DFT results

Compound; Space group; System; expt.; Theory; Remark; Volume [Å3/atom]
HgZn₅Te₆; Pm; -; -; PET-OMat-S (machine-learned potential); -; 30.7
Ni₂As₂S₃Se₃; R3; -; -; rev-vdW-DF2; doubtful: the cell's symmetry or starting geometry may have kept it from a lower structure; 19.4
cubic CsPbBr₃; -; -; volume = 40.45 Å³/atom (diffraction); r²SCAN; -; 42.0
fluorite CaF₂; -; -1% biaxial strain in the (111) plane; unstrained CaF2 (Fm-3m): volume = 13.58 Å³/atom (diffraction); r²SCAN; -; 13.3